BaLi$_{2}$P$_{2}$ (Fmmm) | PET-OMAD-S (machine-learned potential) | V/N 19 A^3/atom
Ga$_{3}$InSSe$_{2}$Te (Pm) | PET-OMAD-S+D3(BJ) (machine-learned potential) | V/N 25 A^3/atom
CoCr (Pmma) | DFT (PBEsol) | V/N 10 A^3/atom
GaIn$_{4}$N$_{6}$Sc (Pmm2) | hybrid DFT (HSE06) | V/N 15 A^3/atom
Au$_{2}$Sn$_{2}$Sr (P$\bar{1}$) | DFT (PBEsol) | V/N 25 A^3/atom
Pd$_{3}$Se$_{4}$ (C2/m) | r2SCAN+D3(BJ) | V/N 19 A^3/atom
AlGa$_{3}$I$_{4}$S$_{4}$ (Cm) | rVV10 | V/N 30 A^3/atom
La$_{3}$Sn$_{2}$Tl$_{4}$ (C2/m) | DFT (r2SCAN) | V/N 31 A^3/atom
Ta2TiNi3Al18 (C2) | EAM (force field) | V/N 16 A^3/atom
Te$_{6}$W$_{2}$Zr (P$\bar{3}$1m) | vdW-DF3-opt2 | V/N 27 A^3/atom
GaLaZn$_{2}$ (Pmma) | DFT (PBEsol) | V/N 20 A^3/atom
AtO$_{6}$RhSr (P312) | hybrid DFT (HSE06) | V/N 15 A^3/atom
PbFCl-type yttrium sulfide fluoride | PET-OMAD-S (machine-learned potential) | V/N 16 A^3/atom; vs observed: YSF (P63/mmc): volume = 19.75 Å³/atom (diffraction)
Y3AlO (R-3m) | vdW-DF2 | V/N 22 A^3/atom
Ir$_{2}$Ni$_{2}$Rh$_{3}$ (P$\bar{1}$) | PET-OMat-S (machine-learned potential) | V/N 13 A^3/atom
FeAsO4 (Pmn21) | MACE-MPA-0 (machine-learned potential) (remark: not the ground state) | V/N 12 A^3/atom; vs observed: FeAsO4 (P21/c): volume = 12.36 Å³/atom (diffraction)
Br$_{3}$ClI$_{4}$Zr$_{2}$ (P1) | HSE06+D3 | V/N 39 A^3/atom
ordered SnSe$_{0.5}$Te$_{0.5}$ (Pmc2$_{1}$) | SCAN+rVV10 | V/N 30 A^3/atom
cubic RbCdF3 (Pm-3m) | AM05 | V/N 18 A^3/atom
GeO2 (Pna21) | hybrid DFT (HSE06) | V/N 16 A^3/atom; vs observed: GeO2 (P42/mnm): volume = 9.22 Å³/atom (diffraction)
ordered Si$_{0.5}$Ge$_{0.25}$Sn$_{0.25}$ (P2/m) | r2SCAN+rVV10 | V/N 24 A^3/atom
Zn2Hg2SSe3 (Cm) | DFT (r2SCAN) | V/N 25 A^3/atom
Ga$_{2}$O$_{2}$Sc$_{5}$Y (Amm2) | MACE-MPA-0 (machine-learned potential) | V/N 18 A^3/atom
Al3In9P2Sb10 (Cm) | DFT (r2SCAN) | V/N 32 A^3/atom